According to HSE06+D3, chalcopyrite copper indium telluride has a computed band gap Eg of 1.21 eV. In experiments on CuInTe2 (I-42d), the band gap is 0.95 eV (chalcopyrite, 298 K).

According to r2SCAN+rVV10, Pb4SnTe5 (space group I4/mmm) has a volume per atom of 33.7 Å3/atom.

According to HSE06, yttrium orthoaluminate (space group Pnma) has a bulk modulus calculated with the HSE06 hybrid functional of 210 GPa, a G_HSE06 of 125 GPa and a modulus of elasticity (HSE06) of 314 GPa. Measurements on YAlO3 (Pnma) find a bulk modulus of 204 GPa (room-temperature measured value quoted from Poirier).

At the r2SCAN level, monazite-type strontium selenate shows an E_f of -1.86 eV atom⁻¹. When it is measured, the formation enthalpy is -1156 kJ/mol (monoclinic).

According to HSE06 with spin-orbit coupling where it matters, at 300 K, ordered CdTe0.25Se0.75 (space group I-42m) (carriers: holes) has a hole density-of-states effective mass (HSE06) of 1.02 m0.

At the HSE06 level, spinel zinc indate (remark: or more) shows a HSE06 minimum direct CB1–CB2 splitting near the CBM of 3 eV.

According to r2SCAN+D4, zirconium molybdate (space group C2/m) has an E_f of -2.55 eV atom⁻¹.

At the r2SCAN level, LiNb2O5 (100) (space group Cmmm) shows an E_surf of 0.73 J/m².